Simulation summary

When orthorhombic TaNi₃ is calculated with PET-OMat-S (machine-learned potential), the cell volume per atom is 12.3 Å³ per atom. As measured, TaNi3 (Pmmn) has a volume of 12.34 Å³/atom (diffraction).
When InAlGa₂As₂Sb₂ (No. 6) is calculated with PET-OMAD-S (machine-learned potential), the Voigt–Reuss–Hill shear modulus is 27.08 GPa, the Young's modulus (Voigt–Reuss–Hill average) is 69.54 GPa, the largest normal-mode wavenumber at the simulation cell's Brillouin-zone center is 327.3 1/cm and the enthalpy of mixing ΔH_mix from the Pm end members InGa₃As₂Sb₂ and InAl₃As₂Sb₂ is 1.706 meV/atom.